Task: estimate the hybrid DFT (HSE06) result for InAl3P2SbAs [Cm] (-1% (100) biaxial strain).
Answer: average volume per atom 23.9 Å³/atom

Q: What does r2SCAN+rVV10 give for MnZnF4 [Pnc2] (remark: not the ground state)?
A: The formation energy is -2.77 eV per atom.

Task: estimate the rVV10 result for HfPt2S3Se3 [P3m1].
Answer: softest optical mode frequency at q = 0 (negative if unstable) 23.71 cm⁻¹

Q: What does DFT (r2SCAN) give for Mg3Pb3Se5Te [P3m1]?
A: The formation energy is -0.89 eV per atom.

Q: What does LDA (VWN) give for lithium borocarbide [P63/mmc]?
A: The hole effective mass mh* harmonically averaged over directions is 0.618 m₀.

Task: estimate the SevenNet-l3i5 (machine-learned potential) result for Pb4Zn2S3Se3 [C2/m].
Answer: softest optical mode frequency at q = 0 (negative if unstable) -42.26 cm⁻¹

Q: What does hybrid DFT (HSE06) give for Ag2CoAu9 [C2/m]?
A: The average DOS within approximately ±0.4 eV of the Fermi level is 0.234 states/eV per atom, the spin polarization near EF is -6.20 % and the largest on-site spin moment is 2.099 μB.

Q: What does hybrid DFT (HSE06) give for Li2Au2SeS [C2/m]?
A: The unit-cell parameter a is 10.62 angstrom, the density is 5.997 g/cm3, the average nearest-neighbour interatomic distance is 2.402 angstrom, the cell angle beta (conventional cell) is 90.16 deg, the minimum distance from Li to its nearest neighbors is 2.441 angstrom and the longest Li bond length in the first coordination shell is 3.050 angstrom.

Task: estimate the MS-B86bl result for antimony oxybromide [P4/nmm] (lattice fixed to that of AmOBr).
Answer: computed band-gap energy 1.36 eV

Q: What does SCAN+rVV10 give for Sn3GeSi10 [R3m]?
A: The average volume per atom is 22.9 Å³/atom.

Task: estimate the hybrid DFT (HSE06) result for Pt2GeSi [P4/nmm] (remark: doubtful: it includes the strain energy of another functional's geometry).
Answer: formation energy -0.62 eV per atom

Task: estimate the MACE-MPA-0 (machine-learned potential) result for Sc2InGaO6 [R3] (R3 atomic arrangement with 33% mixed pairs).
Answer: average volume per atom 12.6 Å³/atom

Q: What does DFT (PBEsol) give for RuPt2AgAl4 [Pmmm]?
A: The average DOS within approximately ±0.2 eV of the Fermi level is 0.313 states/eV per atom.

Task: estimate the DFT (r2SCAN) result for Mn2Sn [P-62m].
Answer: total magnetic moment per atom 2.23 μB/atom
Experiment gives Mn2Sn (P63/mmc) a saturation moment per atom of 0.9 μB.

Task: estimate the DFT (r2SCAN) result for KAsHf2O6 [Amm2].
Answer: average volume per atom 13.7 Å³/atom

Q: What does SevenNet-l3i5 (machine-learned potential) give for Sc3SnO [Pm-3m]?
A: The formation energy is -1.76 eV per atom.

Task: estimate the DFT (r2SCAN) result for Hf6NO [P3].
Answer: formation energy -1.25 eV per atom

Q: What does WC give for LiHfRhGe [F-43m]?
A: The average volume per atom is 14.8 Å³/atom.

Task: estimate the SCAN+rVV10 result for CuAl3As2S2 [P-4m2].
Answer: computed minimum direct energy gap 1.613 eV

Q: What does PBEsol+SOC give for Cu3In [Fm-3m]?
A: The average DOS within approximately ±0.2 eV of the Fermi level is 0.269 states/eV per atom and the average Fermi velocity is 12.27 10⁵ m/s.

Q: What does DFT (r2SCAN) give for Ag2GeSTe2 [Cmc21]?
A: The formation energy is -0.13 eV per atom.

Q: What does hybrid DFT (HSE06) give for RbTlSc2S4 [P-6m2]?
A: The stiffness matrix element C33 is 104.1 GPa, the stiffness matrix element C44 is 27.12 GPa, the ν (Hill average) is 0.254, the isotropic aggregate VP is 4.598 km s⁻¹, the polycrystalline transverse sound velocity is 2.640 km s⁻¹ and the Debye temperature derived from elastic moduli is 303.6 K.

Q: What does DFT (r2SCAN) give for K2MnS2 [Ibam] (uniaxial [100] strain of +0.75%)?
A: The unit-cell parameter a is 6.916 angstrom, the cell length b is 12.63 angstrom, the lattice constant c is 6.261 angstrom, the density is 2.396 g/cm3, the average nearest-neighbour interatomic distance is 2.732 angstrom and the minimum distance from S to its nearest neighbors is 2.441 angstrom.
In experiments on K2MnS2 (Ibam), a = 6.932, b = 12.636, c = 6.179 Å (diffraction, on the paper's own axes).

Task: estimate the hybrid DFT (HSE06) result for gamma-lead tetragermanate (uniaxial [100] strain of +2.4%).
Answer: computed band-gap energy 5.27 eV

Q: What does r2SCAN0 give for silicon diselenide [C2/c]?
A: The computed minimum direct energy gap is 2.639 eV.

Task: estimate the DFT (PBEsol) result for Ga2AlPAs2 [Imm2] (-1% (010) biaxial strain) (remark: doubtful).
Answer: static dielectric constant 13.3

Task: estimate the DFT (PBEsol) result for Sr3Cu2Fe2O5S2 [I4/mmm] (-1% (001) biaxial strain).
Answer: average DOS within approximately ±0.4 eV of the Fermi level 0.334 states/eV per atom, spin polarization near EF -30.32 %, largest on-site spin moment 2.967 μB, E(ε) − E(0) 1.723 meV atom⁻¹ and average in-plane normal stress (+ tensile, − compressive) -2.204 GPa

Q: What does optB86b-vdW give for Ge2H7N3O2 [P-1]?
A: The computed minimum direct energy gap is 3.330 eV.

Q: What does evGW0@r2SCAN give for ScInB2O6 [R-3]?
A: The computed band-gap energy is 6.70 eV.

Task: estimate the HSE06+D3 result for C2H12B2N2 [P21/c].
Answer: unit-cell parameter a 4.483 angstrom, cell length b 6.693 angstrom, lattice constant c 9.674 angstrom, density 1.097 g/cm3, average nearest-neighbour interatomic distance 1.111 angstrom and cell angle beta (conventional cell) 116.6 deg
Experimentally, it has a = 4.576, b = 6.811 Å (single crystal, 100 K, single-crystal diffraction, on the paper's own axes).

Q: What does DFT (PBEsol) give for Ti3Te4 [P63/m]?
A: The formation energy is -0.80 eV per atom.

Task: estimate the PET-OMat-S (machine-learned potential) result for SrRuCuZn [R3m].
Answer: bulk modulus K 56 GPa